DFT results

marcasite-type RuSb2; PBE; formation enthalpy: -0.21 eV/atom [experimental value: formation enthalpy = -0.174 eV per atom (give or take 0.016, by direct synthesis calorimetry)]
Ag11KO16V4 in Pbca, No. 61; LDA; formation enthalpy: -1.36 eV/atom
dysprosium gallium garnet (Dy3Ga5O12); LDA; formation enthalpy: -2.91 eV/atom
calcite-type BO3V; RPBE; formation enthalpy: -2.15 eV/atom
CdGe2Na2S6 in Cc, No. 9; r2SCAN+D4; formation enthalpy: -0.82 eV/atom
chalcopyrite CuGaS2 in I-42d, No. 122; LDA; formation enthalpy: -0.64 eV/atom
PtSe2 in P-3m1, No. 164; HSE06+D3; formation enthalpy: -0.46 eV/atom
carlinite (STl2); MS2; formation enthalpy: -0.30 eV/atom [experimental value: STl2 (R-3): formation enthalpy = -97.1 kJ/mol (298 K)]
B2Bi2O7Zn in Pba2, No. 32; BLYP; formation enthalpy: -1.84 eV/atom
ε-I4Te; r2SCAN+rVV10, corrected for spin-orbit coupling; formation enthalpy: -0.12 eV/atom [experimental value: I4Te (phase not stated): formation enthalpy = -41.1 kJ/mol (average from literature data)]
B2H4O4 in P21/c, No. 14; revTPSS (remark: it relaxed far from the starting structure); formation enthalpy: -1.26 eV/atom [experimental value: B2H4O4 (phase not stated): formation enthalpy = -1410 kJ/mol (single crystal, 298.15 K, solution reaction calorimetry)]
BBr3O7Pb7 in C2/c, No. 15; MS2; formation enthalpy: -1.27 eV/atom
α-Si3Ta5 in I4/mcm, No. 140; vdW-DF-cx; formation enthalpy: -0.63 eV/atom [experimental value: formation enthalpy = -335 kJ/mol, or -0.434 eV/atom (298 K)]
Cl3Zr in P63/mcm, No. 193; r2SCANh; formation enthalpy: -2.08 eV/atom [experimental value: Cl3Zr (phase not stated): formation enthalpy = -171 kcal/mol (298 K)]
pyrite FeS2 in Pa-3; BEEF-vdW; formation enthalpy: -0.42 eV/atom [experimental value: formation enthalpy = -178 kJ/mol (pyrite, 298 K)]
Cs2Hg3S4 in Ibam; vdW-DF2; formation enthalpy: -0.58 eV/atom
FeSb2O4 in P42/mbc; PBE0; formation enthalpy: -1.40 eV/atom
matlockite-type BiBrO; PBEsol; formation enthalpy: -1.18 eV/atom [experimental value: formation enthalpy = -297 kJ/mol]
lawrencite (Cl2Fe) in R-3m, No. 166; r2SCAN+D3 (remark: D3 may have made this false); formation enthalpy: -1.16 eV/atom [experimental value: formation enthalpy = -341.8 kJ/mol (lawrencite, 298 K)]
Pb3BiV3O12 in Cc; optB88-vdW; formation enthalpy: -2.14 eV/atom
rhombohedral Sb2Te3 in R-3m; MACE-MPA-0 (a learned potential that was trained on PBE), at its own relaxed structure and not DFT's; formation enthalpy: -0.16 eV/atom [experimental value: formation enthalpy = -56.49 kJ/mol (273 K, metal solution calorimetry)]
EuO in Fm-3m, No. 225; optB88-vdW; formation enthalpy: -3.10 eV/atom [experimental value: formation enthalpy = -590 kJ/mol, or -3.06 eV/atom]
MnWO4 in P2/c; vdW-DF3-opt2; formation enthalpy: -2.14 eV/atom [experimental value: formation enthalpy = -1305 kJ/mol (monoclinic, 298 K)]
γ-Ag2O4W in Fd-3m, No. 227; MS2; formation enthalpy: -1.17 eV/atom [experimental value: Ag2O4W (phase not stated): formation enthalpy = -221.2 kcal/mol (298 K)]
HgSO4 in Pmn21; PET-OMat (a learned potential that was trained on PBE), at its own relaxed structure and not DFT's; formation enthalpy: -1.00 eV/atom [experimental value: formation enthalpy = -704.2 kJ/mol (orthorhombic, 298 K)]
hexagonal Ce2O3; r2SCANh; formation enthalpy: -3.76 eV/atom [experimental value: formation enthalpy = -435 kcal/mol (298 K, combustion calorimetry)]
Ni2TiSn in Fm-3m; HSE06, corrected for spin-orbit coupling; formation enthalpy: -0.50 eV/atom [experimental value: formation enthalpy = -187 kJ/mol (298 K, direct reaction calorimetry)]
PbHfO3 in Pbam; revPBE; formation enthalpy: -2.36 eV/atom
diaspore (AlHO2) in Pnma, No. 62; vdW-DF-cx; formation enthalpy: -2.40 eV/atom [experimental value: formation enthalpy = -2000 kJ/mol for Al2O3(H2O), or -2.591 eV/atom (diaspore, 298 K)]
bismuthinite (Bi2S3), cell and ions relaxed in r2SCAN+rVV10; RPA; formation enthalpy: -0.43 eV/atom [experimental value: formation enthalpy = -143.1 kJ/mol (298 K, tabulated standard enthalpy of formation)]
BaO8SeV2 in Pnma, No. 62; B3LYP; formation enthalpy: -2.33 eV/atom
CdCl2-type Cl2Co; vdW-DF3-opt2; formation enthalpy: -0.73 eV/atom [experimental value: formation enthalpy = -75.8 kcal/mol (298 K)]